TlAsTe2 (space group R3m) by vdW-DF3-opt1 → calculated band gap 0.18 eV; vs experiment: TlAsTe2 (amorphous): optical gap 0.62 eV (300 K)
Cs2Cd2SPo2 (space group C2/m) by HSE06 → calculated band gap 1.72 eV
ZrAgGa2 (space group P4/mmm), at 1.5 GPa by HISS (remark: without LO-TO splitting) → top optical phonon 233 cm-1
W2AlGaS8 (space group Cm) by PBEsol → density of states within about 0.4 eV of the Fermi level 0.190 states/eV per atom
Ba2SrCaO4 (space group P2/m), +3.6% shear strain between [100] and [010] by r2SCAN → lowest optical phonon at the zone centre (negative if imaginary) 54.77 cm⁻¹, mean electronic relative permittivity 3.788, long-wavelength refractive index (mean over directions) 1.946
Sc2HfN (space group Immm), +1.2% biaxial strain in the (001) plane by r2SCAN → density of states within about 0.2 eV of the Fermi level 0.728 states/eV per atom, mean Fermi velocity 2.814 10⁵ m/s, energy relative to the unstrained cell 4.335 meV/atom, mean in-plane stress, positive in tension 3.249 GPa
Ru3RhAl4 (space group Cmmm) by PET-OMat-S (machine-learned potential) → lowest optical phonon at the zone centre (negative if imaginary) 109.3 cm⁻¹
NiBi2 (space group C2/m) by HISS → density of states within about 0.2 eV of the Fermi level 0.349 states/eV per atom
Al3AsSb2 (space group P3m1) by PET-OMAD-S (machine-learned potential) → volume 27.0 Å³/atom
Mo2PtS6 (space group C2/m) by r²SCAN+rVV10 (remark: without LO-TO splitting) → top optical phonon 447 cm-1
SnHfSiGeO7 (space group P1) by r2SCAN (remark: doubtful) → hole mass (harmonic mean over directions) 2.045 m_e
NbRuIrCo (space group Pmmm), +1.6% biaxial strain in the (001) plane, other dimensions held by r2SCAN → lowest optical phonon at the zone centre (negative if imaginary) 131.4 cm⁻¹
NiCuSb2 (space group P-3m1), -1% biaxial strain in the (11-20) plane by optB88-vdW → density of states within about 0.2 eV of the Fermi level 0.378 states/eV per atom, mean Fermi velocity 7.392 10⁵ m/s
ScPdAs (space group F-43m) by LDA → volume 18.0 Å³/atom
CuPt-ordered Ga2AsSb (space group R3m), -1.5% biaxial strain in the (0001) plane by r2SCAN → volume 25.2 Å³/atom
Rb2TeO3 (space group P321) by PBEsol (remark: without LO-TO splitting) → top optical phonon 745 cm-1
CoPtMn (space group Imm2) by PET-OMat-S (machine-learned potential) (remark: without LO-TO splitting) → top optical phonon 247 cm-1
AsOCl (space group P4/nmm) by rev-vdW-DF2 → hole mass (harmonic mean over directions) 0.894 m_e
Ba4N2HI (space group R-3m), +1.5% uniaxial strain along [0001] by PBEsol → energy relative to the unstrained cell 0.982 meV/atom, uniaxial stress, positive in tension 0.794 GPa
K2HfNbO6 (space group Fm-3m) by LDA → volume 13.0 Å³/atom
ZnYAl4 (space group Immm) by rVV10 → density of states within about 0.2 eV of the Fermi level 0.347 states/eV per atom
Sr2P2O2S3 (space group C2/m) by r2SCAN → energy of formation -1.64 eV/atom
LiFeBr4 (space group I-4) by HSE06 (remark: without LO-TO splitting) → top optical phonon 301 cm-1
AgTlTe (space group Pnma) by PBEsol → volume 26.8 Å³/atom; vs experiment: volume 27.63 Å³/atom (diffraction)
Ba2HfPdO6 (space group Fm-3m) by r2SCAN → energy of formation -2.63 eV/atom
CrB-type CaSi, -3% uniaxial strain along [100], other dimensions held by PBEsol (remark: without LO-TO splitting) → top optical phonon 389 cm-1; vs experiment: CaSi (Cmcm): highest zone-centre phonon 355.9 cm⁻¹ (film, micro-Raman at room temperature)
TiSe (space group P-6m2) by r²SCAN+rVV10 → density of states within about 0.2 eV of the Fermi level 0.192 states/eV per atom, mean Fermi velocity 2.235 10⁵ m/s
LiMgZrAu (space group F-43m) by revTPSS (remark: doubtful: the gap is so narrow that the bands may be inverted) → mean electron mass 0.28 m_e
InGa3N4 (space group P-4m2), +2.25% uniaxial strain along [100] by SCAN0 → calculated smallest direct gap 2.830 eV; vs experiment: In0.25Ga0.75N (alloy, wurtzite, P63mc): band gap 2.71 eV (film, spectroscopic ellipsometry)
AlPS4 (space group I-4), -1% biaxial strain in the (001) plane by TASK → calculated band gap 3.39 eV
BrF5 (space group Cmc21), at 1.5 GPa by r²SCAN+D3(BJ) → lowest optical phonon at the zone centre (negative if imaginary) -44.42 cm⁻¹
MnAl2 (space group P4/mmm) by HSE06 (remark: doubtful) → energy of formation 0.04 eV/atom